formula	symmetry	case	theory	remark	result	lab value
ordered Ge0.4Si0.6	Imm2	uniaxial strain ∥ [001]: +1%, transverse dimensions constant	DFT-PBEsol	-	computed Eg (direct) 0.336 eV	-
Fe2Co3Pt3	P4mm	-	PET-OMat-S (machine-learned potential)	-	formation energy from the elements -0.12 eV/atom	-
Sc2Ge2S5	P-3m1	-	DFT (LDA)	-	computed electronic band gap 0.71 eV	-
InAlSe3	R-3c	-	mBJ	-	computed electronic band gap 0.44 eV	-
SrHfBr2	P-3m1	-	revTPSS	-	computed electronic band gap 0.00 eV	-
HfSiC2	P63mc	-	SevenNet-0 (machine-learned potential)	without LO-TO splitting	highest phonon wavenumber at q = 0 (without LO–TO splitting) 795 cm⁻¹	-
B-ditantalum pentoxide	-	-	DFT (LDA)	-	atomic volume 11.6 A^3/atom	Ta2O5 (Pmmm): volume 12.73 Å³/atom (diffraction)
ordered Ge0.2Si0.8C	I-4m2	under uniaxial strain of +1.2% in the [110] direction	GFN1-xTB (tight binding)	doubtful	mh* (harmonic average over directions) 0.690 m_0	-
WMo3S4Se4	Pm	biaxially strained by +1% in the (001) plane	GFN1-xTB (tight binding)	doubtful: it relaxed to a cell whose proportions differ from the given one's by over 8%	computed Eg (direct) 0.830 eV	-
rock-salt CaSe	Fm-3m	-	SevenNet-l3i5 (machine-learned potential)	-	atomic volume 26.6 A^3/atom	-
MoSn2S6	C2/m	-	DFT-HSE06	-	largest on-site spin moment 1.713 μB	-
B4NPSb2	R3m	at 1 GPa	DFT-PBEsol	-	atomic volume 13.3 A^3/atom	-
In2BAlN4	I-4	biaxially strained by +2% in the (001) plane	DFT-HSE06	-	computed Eg (direct) 2.420 eV	-
ordered NiGe0.5Si0.5	Pmc21	biaxially strained by -1.5% in the (001) plane	DFT-PBE	doubtful: it includes the strain energy of another functional's geometry	energy relative to the unstrained structure 9.869 meV/atom	-
SnSi7C4Ge4	P3m1	-	DFT-PBEsol	-	density of states N(E) averaged over approximately EF ± 0.4 eV 0.146 states/eV per atom	-
cubic perovskite lanthanum iron oxide	-	pressure: 7.5 GPa	DFT-PBE	doubtful	largest on-site spin moment 2.384 μB	LaFeO3 (Pnma) at ambient pressure: ordered moment 4 μB (for Fe, 290 K, neutron powder diffraction)
Li2Pb2Mg2O5	P-3m1	-	DFT-PBE	-	density 6.888 g/cm³; ⟨dNN⟩ 2.226 angstrom; length of lattice vector a 3.310 angstrom; length of lattice vector c 14.15 angstrom; mean Pb-site bond distance (CN = 6) 2.574 angstrom	-
Ru3Co2Ga5	R-3m	-	DFT (LDA)	doubtful	density of states N(E) averaged over approximately EF ± 0.2 eV 0.582 states/eV per atom	-
WN	I4/mmm	-	DFT-PBE	-	atomic volume 12.3 A^3/atom	WN (P-6m2): volume 10.23 Å³/atom (diffraction)
ZrSiC2	P63mc	-	DFT-PBEsol	-	formation energy from the elements 0.03 eV/atom	-
ordered Hf0.5Zr0.5O2	P-4m2	[001]–[110] shear strain: +4.5%	DFT-r2SCAN	-	energy relative to the unstrained structure 1.607 meV/atom; shear stress σs 1.096 GPa	-
CuCo2Ni	P4/mmm	-	DFT (LDA)	-	density of states N(E) averaged over approximately EF ± 0.2 eV 1.375 states/eV per atom; ⟨vF⟩ 2.408 10⁵ m/s; spin polarization around the Fermi energy -72.80 %; largest on-site spin moment 1.606 μB	-
Cs2LiBiBr6	Fm-3m	under uniaxial strain of -0.5% in the [111] direction	DFT-PBEsol	-	mh* (harmonic average over directions) 1.422 m_0; energy relative to the unstrained structure 0.079 meV/atom; uniaxial stress (+ tensile, − compressive) -0.124 GPa	-
HfZr2SiO8	I-4	pressure: 5 GPa	DFT-PBE	-	length of lattice vector a 4.952 angstrom; length of lattice vector c 10.41 angstrom; density 6.726 g/cm³; ⟨dNN⟩ 1.885 angstrom; shortest Si–neighbor distance in the first coordination shell 1.672 angstrom; maximum distance from Si to its first-shell neighbors 1.672 angstrom	-
3R-copper aluminum dioxide	-	-	GW (G₀W₀@PBE)	-	computed Eg (direct) 1.944 eV	-
Al2MoO6	P42/mnm	-	CHGNet 0.3.0 (machine-learned potential)	without LO-TO splitting	highest phonon wavenumber at q = 0 (without LO–TO splitting) 743 cm⁻¹	-
MgSiO2I2	Pmm2	-	PBE+D3(BJ)	-	formation energy from the elements -1.61 eV/atom	-
InGaAl2N4	P-6m2	at 8 GPa	r2SCAN+D3(BJ)-ATM+SOC	-	electron band mass 0.21 m_0	-
SnGeSi4N8	Pm	+1.2% uniaxial strain along [100]	PBE+D3	-	mh* (harmonic average over directions) 1.335 m_0	-
ordered Ge0.875Sn0.125	P3m1	-	DFT-PBE	doubtful: it includes the strain energy of another functional's geometry	formation energy from the elements 0.05 eV/atom	-
CuZr	Pm-3m	-	DFT (LDA)	-	density of states N(E) averaged over approximately EF ± 0.2 eV 1.415 states/eV per atom; ⟨vF⟩ 2.849 10⁵ m/s	-
MoTe2	-	sheet, +1.2% uniaxial strain along a shortest lattice vector	PBE0@PBE	-	computed Eg (direct) 2.386 eV	-